Computed values

Compound  Space group  Case  Method  Result  experimental value
Sn$_2$Ag$_3$Pd$_3$  Pmm2  biaxially strained by -2.4% in the (100) plane  r²SCAN  volume per atom 17 Å³ per atom  -
BaCaSn2O6  No. 123  -  LDA  CBM effective mass 0.21 mₑ  -
α-TeO2  P41212  -  SevenNet-0 (machine-learned potential)  volume per atom 16 Å³ per atom  volume 14.66 Å³/atom (diffraction)
ordered W$_{0.5}$Mo$_{0.5}$Se$_2$  P$\bar{6}$m2  -  GW (G0W0@PBE)  theoretical smallest direct gap 1.794 eV  W0.5Mo0.5Se2 (alloy, P63/mmc): smallest direct gap 1.56 eV (optical absorption at room temperature)